Q: What does HSE06@PBE give for matlockite-type SrFCl (space group P4/nmm)?
A: The computed E_gap is 7.33 eV.

Q: What does HSE06@PBE give for a (110) slab of zinc-blende ZnTe (13.1 Å thick film)?
A: The computed E_gap is 2.44 eV.
Measurements on bulk ZnTe (F-43m) find a band gap of 2.26 eV.

Q: What does r2SCAN meta-GGA give for a (010) slab of GST (space group Cm, no. 8) (12.0 Å thick film)?
A: The computed E_gap is 0.63 eV.
In experiments on Ge2Sb2Te5 (hexagonal), the optical gap is 0.5 eV (degenerate p-type, Burstein-Moss shifted).

Q: What does DFT-LDA give for GaAlSb2 (space group Cm)?
A: The computed E_gap is 0.38 eV.

Q: What does DFT (PBE) give for a (001) slab of SnHf (space group P213, no. 198) (11.2 Å thick film)?
A: The computed E_gap is 0.00 eV.

Task: estimate the revTPSS result for the (11-20) surface of Al5PAs3Sb (space group R3m) (8.1 Å film).
Answer: computed E_gap 1.00 eV

Q: What does DFT (PBE) give for the (001) surface of LaLuO3 (space group Pnma) (8.7 Å film)?
A: The computed E_gap is 3.19 eV.
As measured, LaLuO3 (Pnma) has an optical gap of 5.6 eV (at an unstated temperature, on a single crystal).

Task: estimate the optB88-vdW result for a (010) slab of Zn2NbZr (space group Amm2, no. 38) (6.3 Å thick film).
Answer: computed E_gap 0.00 eV

Task: estimate the DFT-LDA result for a (11-20) film of RbCsI2 (≈11-Å-thick layer, film plane {110} in the underlying cubic frame, outermost Rb exchanged for Na).
Answer: computed E_gap 3.13 eV

Q: What does DFT-LDA give for 2H-tin disulfide?
A: The computed E_gap is 0.89 eV.
Measurements on it find a band gap of 2.21 eV (CdI2 type, single crystal, 300 K, indirect, allowed transitions, optical absorption).

Task: estimate the DFT (PBE) result for hexagonal nickel selenide (space group P63/mmc, no. 194).
Answer: computed E_gap 0.00 eV

Task: estimate the r2SCAN meta-GGA result for sodium triselenide (space group Cmc21, no. 36).
Answer: computed E_gap 0.83 eV

Task: estimate the HSE06 hybrid DFT result for LiCuBr2 (space group P-4m2).
Answer: computed E_gap 3.52 eV

Task: estimate the PBE0@PBE result for β-InSe (space group P63/mmc).
Answer: computed E_gap 1.65 eV
As measured, InSe (P63/mmc) has a band gap of 1.27 eV (300 K, optical absorption).

Q: What does HSEsol give for a (110) slab of beta-thorium tetrachloride (17.9 Å thick film) (remark: doubtful: the k-points may have missed a band edge, or a crossing of bands)?
A: The computed E_gap is 5.24 eV.

Task: estimate the DFT (PBE) result for Ta2HfV2C5 (space group Imm2, no. 44).
Answer: computed E_gap 0.00 eV

Q: What does MS2 give for Ag3Ga (space group R-3m)?
A: The computed E_gap is 0.00 eV.

Q: What does DFT-LDA give for the (110) surface of Al (space group Fm-3m) (5.7 Å film)?
A: The computed E_gap is 0.00 eV.
As measured, bulk Al (Fm-3m) has a band gap of 0 eV (a metal, no gap).

Q: What does HSE06@PBE give for Al2GaIn2As5 (space group Cm, no. 8)?
A: The computed E_gap is 1.30 eV.

Task: estimate the DFT (PBE) result for VHfTe4 (space group P2/m, no. 10).
Answer: computed E_gap 0.00 eV

Task: estimate the GW (G₀W₀@PBEsol) result for Ga2ScAlO6 (space group R3).
Answer: computed E_gap 5.95 eV

Task: estimate the PBE0@PBE result for ZnCdSe2 (space group P-4m2, no. 115).
Answer: computed E_gap 2.23 eV
In experiments on ZnCdSe2 (alloy, F-43m), the band gap is 2.1 eV (experimental value quoted from Adachi's 2009 compilation).

Q: What does DFT (PBE) give for VGe2Sb (space group R3m, no. 160)?
A: The computed E_gap is 0.00 eV.

Q: What does DFT-LDA give for a (100) slab of Co5Fe2 (space group C2/m, no. 12) (3.9 Å thick film)?
A: The computed E_gap is 0.00 eV.

Task: estimate the rev-vdW-DF2 result for NiPdGe (space group P4/nmm, no. 129).
Answer: computed E_gap 0.00 eV

Q: What does HSE06 hybrid DFT give for a sheet of SnSSe (space group C2/m) (1 layer)?
A: The computed E_gap is 1.68 eV.
In the lab, SnSSe (alloy, P-3m1) shows a band gap of 1.59 eV (nanostructure, diffuse reflectance).

Q: What does DFT (PBEsol) give for a (100) film of NbTiO4 (film thickness ca. 10 Å, Miller indices {110} in the underlying tetragonal lattice, S substitution at the outermost O positions)?
A: The computed E_gap is 0.00 eV.

Q: What does r2SCAN meta-GGA give for CuPt-ordered Ga2PAs?
A: The computed E_gap is 1.45 eV.
Measurements on GaP0.5As0.5 (alloy, F-43m) find a band gap of 2.05 eV.

Task: estimate the HSE06@PBE result for a sheet of W3S3TeSe2 (space group Cm, no. 8) (2L).
Answer: computed E_gap 1.05 eV

Task: estimate the HSE06@PBE result for a (010) slab of Al3InAs4 (space group Cm, no. 8) (6.1 Å thick film).
Answer: computed E_gap 0.92 eV

Q: What does HSE06@PBE give for a (100) slab of Zn2HgSe3 (space group Imm2, no. 44) (4.1 Å thick film)?
A: The computed E_gap is 2.78 eV.

Task: estimate the WC result for InAlO3 (space group Imma).
Answer: computed E_gap 1.63 eV